Calculated properties

Task: estimate the HSE06 result for B1 yttrium nitride (biaxial ε_∥ = +1.6%, (110) plane).
Answer: calculated minimum vertical band gap 1.535 eV, E(ε) − E(0) 8.656 meV/atom and mean in-plane normal stress in the tension-positive convention 5.987 GPa
Experimentally, unstrained YN (Fm-3m) has a smallest direct gap of 1.45 eV (powder, optical absorption edge).